triclinic C6H7NO5 (space group No. 2) by r2SCAN+rVV10 shifted to the HSE06 gap => refractive index at 589 nm at 27° to the c axis 1.47, refractive index n along [010] at λ = 589 nm 1.74, refractive index (589 nm, nearly ⊥ bc plane) 1.98
orthorhombic NaCuThS3 (space group No. 63) by r2SCAN => C44 6.4 GPa, C55 30.1 GPa, C66 11.2 GPa
monoclinic Ta8NbW2 (space group No. 12) by r2SCAN => volume-normalized absorption cross section of a small nanosphere in water (400–700 nm) 15 μm²/μm³, volume-normalized absorption cross section of a small nanosphere in water (700–1350 nm) 5.2 μm²/μm³
struvite (NH4MgPO4·6H2O) by r2SCAN+rVV10 => Vzz at the N nucleus -0.66 ×10²¹ V/m², N quadrupolar asymmetry parameter ηQ 0.93, N quadrupolar coupling magnitude 0.329 MHz, frequency of the uppermost N NQR line 0.323 MHz, Vzz at the Mg nucleus 0.78 ×10²¹ V/m², Mg quadrupolar asymmetry parameter ηQ 0.44
orthorhombic K2ThF6 (space group No. 71) by r2SCAN => CBM effective mass 7.50 m_0
orthorhombic CuPtO2 (space group No. 47) by r2SCAN+U => real part of the dielectric function at 633 nm 3.5, Im(ε) at 633 nm 5.9
monoclinic CoV2O6 (cobalt metavanadate) (space group No. 15) by HSE06 => maximum absolute local magnetic moment on Co (atomic-sphere integration) 2.60 Bohr magnetons [measured: CoV2O6 (C2/m): ordered moment = 4.77 μB (for Co, 4 K, neutron powder diffraction)]
tetragonal La2Pt3CuZn4 (space group No. 115) by r2SCAN => atomic volume 19.0 Å^3/atom